Experimentally, unstrained Sr2FeO3Cl (P4/nmm) has a = 3.92, c = 14.297 Å. With DFT (PBEsol), we obtain for Sr2FeO3Cl (P4/nmm) (-1.5% uniaxial strain along [110]) an a-axis length of 3.853 angstrom, a unit-cell parameter c of 14.39 angstrom, a crystal density of 4.889 g/cm3, a mean nearest-neighbor separation of 2.238 angstrom, a distance from iron to the closest atom in its first coordination shell of 1.914 angstrom and a longest Fe bond length in the first coordination shell of 1.950 angstrom. With DFT (PBE), we obtain for Ru2Co2PtAl5 (P4mm) (-2.4% uniaxial strain along [001]) an a-axis length of 3.007 angstrom, a unit-cell parameter c of 14.28 angstrom, a crystal density of 8.357 g/cm3, a mean nearest-neighbor separation of 2.534 angstrom, a distance from platinum to the closest atom in its first coordination shell of 2.626 angstrom and a longest Pt bond length in the first coordination shell of 3.007 angstrom. When unstrained SiO2 (alpha-quartz, P3121) is measured, a = 4.913, c = 5.405 Å (powder XRD). When unstrained SiO2 (quartz (low), P3121) is measured, the density is 2.66 g/cm³ (X-ray density). Calculations on alpha-quartz SiO2 (P3121) (-1.2% biaxial strain in the (0001) plane) with DFT (PBEsol) yield an a-axis length of 4.899 angstrom, a unit-cell parameter c of 5.464 angstrom, a crystal density of 2.635 g/cm3, a mean nearest-neighbor separation of 1.620 angstrom, a distance from oxygen to the closest atom in its first coordination shell of 1.620 angstrom and a longest O bond length in the first coordination shell of 1.625 angstrom. Experimentally, Ni2SiO4 (Fd-3m) has a = 8.044 Å (spinel, single crystal, single-crystal X-ray diffraction) and a density of 5.351 g/cm³ (spinel, single crystal, 298 K). With DFT (PBEsol), we obtain for Ni2SiO4 (Fd-3m) an a-axis length of 8.021 angstrom, a crystal density of 5.391 g/cm3, a mean nearest-neighbor separation of 1.775 angstrom, a distance from silicon to the closest atom in its first coordination shell of 1.666 angstrom and a longest Si bond length in the first coordination shell of 1.666 angstrom. With r2SCAN meta-GGA, we obtain for Nb3WC2 (Cm) (+1% uniaxial strain along [001]) an a-axis length of 11.12 angstrom, a b-axis lattice constant of 3.104 angstrom, a unit-cell parameter c of 5.448 angstrom, a crystal density of 9.827 g/cm3, a mean nearest-neighbor separation of 2.164 angstrom and a distance from carbon to the closest atom in its first coordination shell of 2.136 angstrom. Calculations on Sc2InGaO6 (R3) (R3 order with 75% unlike pairs) with DFT (PBE) yield an a-axis length of 5.330 angstrom, a unit-cell parameter c of 14.38 angstrom, a crystal density of 5.216 g/cm3 and a mean nearest-neighbor separation of 2.038 angstrom. With DFT (PBEsol), we obtain for ordered In0.25Al0.75N (Cm) (-1% uniaxial strain along [001]) an a-axis length of 11.77 angstrom, a b-axis lattice constant of 3.217 angstrom, a unit-cell parameter c of 5.518 angstrom, a crystal density of 4.514 g/cm3, a mean nearest-neighbor separation of 1.918 angstrom and a distance from nitrogen to the closest atom in its first coordination shell of 1.857 angstrom. With DFT (PBE), we obtain for TaSi3C2Ge2 (Pm) (+1.6% uniaxial strain along [100]) an a-axis length of 5.212 angstrom, a b-axis lattice constant of 2.979 angstrom, a unit-cell parameter c of 7.602 angstrom, a crystal density of 6.114 g/cm3, a mean nearest-neighbor separation of 2.059 angstrom and a distance from carbon to the closest atom in its first coordination shell of 1.825 angstrom. With r²SCAN+D3(BJ), we obtain for In3GaSe3S (P3m1) (+1% biaxial strain in the (0001) plane) an a-axis length of 3.951 angstrom, a unit-cell parameter c of 16.52 angstrom, a crystal density of 5.079 g/cm3, a mean nearest-neighbor separation of 2.577 angstrom, a distance from indium to the closest atom in its first coordination shell of 2.540 angstrom and a longest In bond length in the first coordination shell of 2.788 angstrom. Calculations on KNa3In2Al2 (P-4m2) (+1% uniaxial strain along [110]) with DFT (PBEsol) yield an a-axis length of 5.155 angstrom, a unit-cell parameter c of 7.266 angstrom, a crystal density of 3.369 g/cm3, a mean nearest-neighbor separation of 3.133 angstrom, a distance from aluminum to the closest atom in its first coordination shell of 3.112 angstrom and a longest Al bond length in the first coordination shell of 3.762 angstrom. Calculations on ordered Sc0.5In0.5N (P3m1) with DFT (PBEsol) yield an a-axis length of 3.536 angstrom, a unit-cell parameter c of 5.461 angstrom, a crystal density of 5.274 g/cm3 and a mean nearest-neighbor separation of 2.111 angstrom. Calculations on PbCaTa2O6 (P4/mmm) (at 8 GPa) with DFT (PBEsol) yield an a-axis length of 3.958 angstrom, a unit-cell parameter c of 7.940 angstrom, a crystal density of 9.415 g/cm3, a mean nearest-neighbor separation of 2.131 angstrom and an average nearest-neighbor distance at the 6-coordinate Ta site of 1.982 angstrom. Calculations on Cr6Fe16Si7 (Fm-3m) with DFT (PBE) yield an a-axis length of 11.06 angstrom. With DFT (PBEsol), we obtain for MgLa2GeO6 (P4/mmm) an a-axis length of 3.865 angstrom, a unit-cell parameter c of 7.662 angstrom, a crystal density of 6.828 g/cm3 and a mean nearest-neighbor separation of 2.031 angstrom. With DFT (PBE), we obtain for CoZnTe2 (P3m1) an a-axis length of 4.221 angstrom, a unit-cell parameter c of 7.008 angstrom, a crystal density of 5.828 g/cm3, a mean nearest-neighbor separation of 2.575 angstrom, a distance from zinc to the closest atom in its first coordination shell of 2.641 angstrom and a longest Zn bond length in the first coordination shell of 2.677 angstrom. Experimentally, BaTiO3 (Amm2) has a = 3.99, b = 5.669, c = 5.682 Å (diffraction, on the paper's own axes). Experimentally, BaTiO3 (phase not stated) at ambient pressure has a density of 6.02 g/cm³ (with 0.45 wt% Fe2O3). With DFT (PBEsol), we obtain for orthorhombic BaTiO3 (at 10 GPa) an a-axis length of 3.907 angstrom, a b-axis lattice constant of 5.524 angstrom, a unit-cell parameter c of 5.524 angstrom, a crystal density of 6.496 g/cm3, a mean nearest-neighbor separation of 2.110 angstrom and a longest Ba bond length in the first coordination shell of 2.767 angstrom. Calculations on Fe2Pt3Ni3 (P4mm) with DFT (PBEsol) yield an a-axis length of 3.741 angstrom, a unit-cell parameter c of 7.195 angstrom, a crystal density of 14.40 g/cm3, a mean nearest-neighbor separation of 2.521 angstrom, a distance from iron to the closest atom in its first coordination shell of 2.455 angstrom and a longest Fe bond length in the first coordination shell of 2.750 angstrom. Calculations on LiHP2O6 (R32) with DFT (PBEsol) yield an a-axis length of 4.447 angstrom, a unit-cell parameter c of 11.83 angstrom, a crystal density of 4.080 g/cm3 and a mean nearest-neighbor separation of 1.643 angstrom. With r2SCAN meta-GGA, we obtain for W3GeSi5 (Fmm2) (-1% uniaxial strain along [001]) an a-axis length of 4.582 angstrom, a b-axis lattice constant of 13.74 angstrom, a unit-cell parameter c of 7.784 angstrom, a crystal density of 10.36 g/cm3, a mean nearest-neighbor separation of 2.572 angstrom and a distance from silicon to the closest atom in its first coordination shell of 2.559 angstrom. With DFT (PBE), we obtain for Ni3PSn2Cl (R3m) an a-axis length of 5.506 angstrom, a unit-cell parameter c of 13.57 angstrom, a crystal density of 6.710 g/cm3, a mean nearest-neighbor separation of 2.335 angstrom, a distance from tin to the closest atom in its first coordination shell of 2.652 angstrom and a longest Sn bond length in the first coordination shell of 3.275 angstrom. Calculations on 2H-CuInO2 (-3% biaxial strain in the (0001) plane) with DFT (PBEsol) yield an a-axis length of 3.201 angstrom, a unit-cell parameter c of 11.80 angstrom, a crystal density of 6.671 g/cm3, a mean nearest-neighbor separation of 1.920 angstrom and a strain along the (0001) plane normal of 1.939 %. Calculations on Pb2HfSnO6 (P4/m) (-1.5% biaxial strain in the (001) plane) with DFT (PBEsol) yield an a-axis length of 5.631 angstrom, a unit-cell parameter c of 4.209 angstrom, a crystal density of 10.05 g/cm3, a mean nearest-neighbor separation of 2.162 angstrom, a distance from oxygen to the closest atom in its first coordination shell of 2.023 angstrom and a longest O bond length in the first coordination shell of 2.104 angstrom. Calculations on HfWAlC (P-6m2) (at 2 GPa) with DFT (PBEsol) yield an a-axis length of 3.095 angstrom, a unit-cell parameter c of 13.79 angstrom, a crystal density of 11.65 g/cm3, a mean nearest-neighbor separation of 2.328 angstrom, a distance from aluminum to the closest atom in its first coordination shell of 2.768 angstrom and a longest Al bond length in the first coordination shell of 3.095 angstrom. With rev-vdW-DF2, we obtain for MnOF (Pnma) (-1% biaxial strain in the (100) plane) an a-axis length of 11.44 angstrom, a b-axis lattice constant of 3.681 angstrom, a unit-cell parameter c of 3.204 angstrom, a crystal density of 4.426 g/cm3, a mean nearest-neighbor separation of 1.896 angstrom and a distance from manganese to the closest atom in its first coordination shell of 1.893 angstrom.